Calculated properties

formula & space group & case & theory & remark & result & observed \\
\hline
B2Al4P5As & P3m1 & +1.5% biaxial strain in the (0001) plane & r2SCANh & - & calculated E$_{g}$ 1.46 eV & - \\
cubic BAs & F-43m & -0.8% uniaxial strain along [110] & GFN1-xTB (tight binding) & without LO-TO splitting & ω$_{max}$(Γ) 712 cm-1 & unstrained BAs (zinc blende, F-43m): highest zone-centre phonon = 697.7 cm⁻¹ (single crystal, Raman spectroscopy) \\
K2HfTeO6 & Fm-3m & - & r2SCAN+D3(BJ) & - & softest optical mode frequency at q = 0 (negative if unstable) 143.7 cm-1; mean electronic dielectric constant ε$_{∞}$ 3.842; static refractive index n(0) averaged over directions 1.960; Δn (n$_{e}$ − n$_{o}$) 0.000 & - \\
tetragonal ordered Cs$_{0.25}$Rb$_{0.5}$K$_{0.25}$H & P4/mmm & - & DFT-r2SCAN & - & atomic volume 27.7 A^3/atom & - \\
orthorhombic CoCuAl$_{2}$ & Pmc2$_{1}$ & - & optPBE-vdW & - & atomic volume 12.9 A^3/atom & - \\
hexagonal niobium monosulfide & P$\bar{6}$m2 & ε$_{biax}$ = +1% in the (10$\bar{1}$0) plane & SevenNet-0 (machine-learned potential) & - & softest optical mode frequency at q = 0 (negative if unstable) 199.1 cm-1 & - \\
triclinic KVOBr$_{3}$Cl & P1 & biaxially strained by +1.5% in the (001) plane, cell otherwise fixed & DFT-PBEsol & doubtful & mean electronic dielectric constant ε$_{∞}$ 4.761; static refractive index n(0) averaged over directions 2.182 & - \\
cubic CaMnCr$_{4}$Se$_{8}$ & F$\bar{4}$3m & -0.5% [111] uniaxial strain & r2SCAN+rVV10 & - & net magnetic moment μ 1.21 μB/atom & - \\
tetragonal silicon disulfide & - & ε$_{biax}$ = -0.8% in the (100) plane & DFT-r2SCAN & - & calculated minimum direct band gap 3.642 eV & - \\
orthorhombic indium vanadate & Cmcm & ε$_{biax}$ = -1.5% in the (100) plane & DFT (LDA) & - & strain energy per atom 2.125 meV atom⁻¹; mean in-plane normal stress in the tension-positive convention -1.699 GPa & - \\
PbH2CdO2Cl2 & P3m1 & - & WC & without LO-TO splitting & ω$_{max}$(Γ) 3448 cm-1 & - \\
orthorhombic ordered Mg$_{0.25}$Cd$_{0.5}$Zn$_{0.25}$O & Imma & - & DFT-HSE06 & - & atomic volume 11.3 A^3/atom & - \\
tetragonal FePt$_{2}$Ni & P4/mmm & ε$_{biax}$ = +0.5% in the (001) plane & PET-OMat-S (machine-learned potential) & - & softest optical mode frequency at q = 0 (negative if unstable) 97.62 cm-1 & - \\
Mn2CoZn & P4mm & - & DFT-HSE06 & - & DOS within ~0.2 eV of E$_{F}$ 0.396 states/eV per atom; spin polarisation of the electronic states near the Fermi level -37.02 %; maximum atom-resolved spin moment 4.481 Bohr magnetons & - \\
rhombohedral Al$_{6}$BAs$_{7}$ & R3m & - & DFT-PBEsol & - & CBM effective mass 0.10 m₀ & - \\
K2NiF4-type Rb$_{2}$MgF$_{4}$ & I4/mmm & +1% [100] uniaxial strain & DD-PBE0 & doubtful: the differences between the cells may be largely numerical noise or rounding & calculated E$_{g}$ 11.93 eV & - \\
hexagonal SrPdCu$_{4}$ & P$\bar{6}$m2 & - & HSE12s & - & atomic volume 17.1 A^3/atom & - \\
rhombohedral Pt$_{2}$Au$_{3}$ & R$\bar{3}$m & ε$_{biax}$ = -1% in the (0001) plane & DFT-r2SCAN & - & cell length a 2.812 Å; lattice parameter c 35.87 Å; ρ 19.90 g/cm³; mean NN distance 2.812 Å; minimum first-shell distance around Au 2.812 Å; d$_{max}$ from Au to its first coordination shell 2.943 Å & - \\
orthorhombic SrAg$_{2}$GeS$_{4}$ & I222 & - & PET-OMat-S (machine-learned potential) & without LO-TO splitting & ω$_{max}$(Γ) 363 cm-1 & - \\
orthorhombic Ca$_{4}$SeSF$_{4}$ & Cmmm & - & BEEF-vdW & - & calculated E$_{g}$ 3.04 eV & - \\
hexagonal HfZrSi & P6$_{3}$/mmc & - & WC & - & DOS within ~0.2 eV of E$_{F}$ 0.403 states/eV per atom & - \\
cubic CdAu$_{2}$Sn & Fm$\bar{3}$m & - & PET-OMat-S (machine-learned potential) & - & softest optical mode frequency at q = 0 (negative if unstable) 54.13 cm-1 & - \\
MgCd2Cl6 & C2/m & - & HSE06+D3(BJ) & - & heat of formation -1.57 eV per atom & - \\
rhombohedral BaZnInSn & R3m & - & AM05 & - & DOS within ~0.2 eV of E$_{F}$ 0.535 states/eV per atom; mean Fermi speed 5.041 10⁵ m/s & - \\